Calculated properties

At the DFT-PBEsol level, Hf2ZrAlC4 (Pmmm) shows an electronic DOS in a window of about ±0.2 eV centered on the Fermi energy of 0.391 states/eV per atom, an isotropic shear modulus μ (Hill approximation) of 131.9 GPa, an isotropic Young's modulus in the Voigt–Reuss–Hill (VRH) scheme of 331.3 GPa, a Poisson's ratio (Voigt–Reuss–Hill average) of 0.256, an isotropic aggregate V_P of 6.633 km/s and a polycrystalline transverse sound velocity of 3.797 km/s. According to AM05, LuNi2B2C (I4/mmm) has an electronic DOS in a window of about ±0.2 eV centered on the Fermi energy of 0.508 states/eV per atom. According to DFT (LDA), Ag2HfP2 (P-3m1) has an electronic DOS in a window of about ±0.2 eV centered on the Fermi energy of 0.118 states/eV per atom, an isotropic shear modulus μ (Hill approximation) of 54.08 GPa, an isotropic Young's modulus in the Voigt–Reuss–Hill (VRH) scheme of 142.5 GPa, a c11 of 203.5 GPa, a c12 of 101.7 GPa and a c13 of 100.9 GPa. According to DFT-PBEsol, Hf2RhCu3 (P4mm) has an electronic DOS in a window of about ±0.2 eV centered on the Fermi energy of 0.503 states/eV per atom. According to LDA+SOC, Nb3CoMo4 (P4/mmm) has an electronic DOS in a window of about ±0.2 eV centered on the Fermi energy of 0.963 states/eV per atom, a highest spin magnetic moment among all atomic sites of 0.868 μB and a magnitude of the largest atomic orbital magnetic moment of 0.082 μB. At the DFT (LDA) level, Mg4IrPtSi2 (P-6m2) (at the lattice parameters of Mg4IrPtAl2) shows an electronic DOS in a window of about ±0.2 eV centered on the Fermi energy of 0.163 states/eV per atom. At the r2SCAN+rVV10 level, ZrMo2Si6 (C222) (remark: doubtful: the average over energy may be far from the value at the Fermi level itself, and can even change the other way) shows an electronic DOS in a window of about ±0.2 eV centered on the Fermi energy of 0.238 states/eV per atom. According to DFT-PBEsol, In3BAs3Sb (Pmm2) has an electronic DOS in a window of about ±0.2 eV centered on the Fermi energy of 0.115 states/eV per atom, an isotropic shear modulus μ (Hill approximation) of 23.95 GPa, an isotropic Young's modulus in the Voigt–Reuss–Hill (VRH) scheme of 63.12 GPa, a Poisson's ratio (Voigt–Reuss–Hill average) of 0.318, a calculated Vickers hardness (empirical relation) of 3.617 GPa and an isotropic aggregate V_P of 3.929 km/s. At the r2SCAN+SOC level, Pd4Au (C2/m) shows an electronic DOS in a window of about ±0.2 eV centered on the Fermi energy of 1.597 states/eV per atom. According to AM05, RuGa2Al6 (P-62m) has an electronic DOS in a window of about ±0.2 eV centered on the Fermi energy of 0.280 states/eV per atom. At the DFT-r2SCAN level, Gd3GaO (Pm-3m) (under uniaxial strain of -1.2% in the [001] direction) (remark: not the ground state) shows an electronic DOS in a window of about ±0.2 eV centered on the Fermi energy of 0.550 states/eV per atom, a spin polarization around the Fermi energy of 22.87 %, a highest spin magnetic moment among all atomic sites of 7.113 μB, an elastic strain energy of 0.941 meV atom⁻¹ and a uniaxial stress (tension positive) of -1.318 GPa. According to vdW-DF-cx, Zr2PdN (P63/mmc) has an electronic DOS in a window of about ±0.2 eV centered on the Fermi energy of 0.814 states/eV per atom. According to DFT-r2SCAN, TiIrRuAl6 (P4mm) has an electronic DOS in a window of about ±0.2 eV centered on the Fermi energy of 0.416 states/eV per atom. At the MS2 level, Heusler TiCo2Sn (Fm-3m) shows an electronic DOS in a window of about ±0.2 eV centered on the Fermi energy of 0.227 states/eV per atom, a Fermi-surface average of v_F of 4.451 10⁵ m/s, a spin polarization around the Fermi energy of 99.71 % and a highest spin magnetic moment among all atomic sites of 1.168 μB. Experiment gives it an ordered moment of 1.03 μB (for Co, Moment per Co). At the DFT-r2SCAN level, Sr2IrRuFe2Si4 (C222) shows an electronic DOS in a window of about ±0.2 eV centered on the Fermi energy of 0.443 states/eV per atom, a spin polarization around the Fermi energy of -27.12 % and a highest spin magnetic moment among all atomic sites of 1.787 μB. At the HSEsol level, HfRuCoSi (F-43m) shows an electronic DOS in a window of about ±0.2 eV centered on the Fermi energy of 0.217 states/eV per atom, a spin polarization around the Fermi energy of 99.99 %, an isotropic shear modulus μ (Hill approximation) of 89.03 GPa, an isotropic Young's modulus in the Voigt–Reuss–Hill (VRH) scheme of 235.4 GPa, a c11 of 317.5 GPa and a c12 of 171.4 GPa.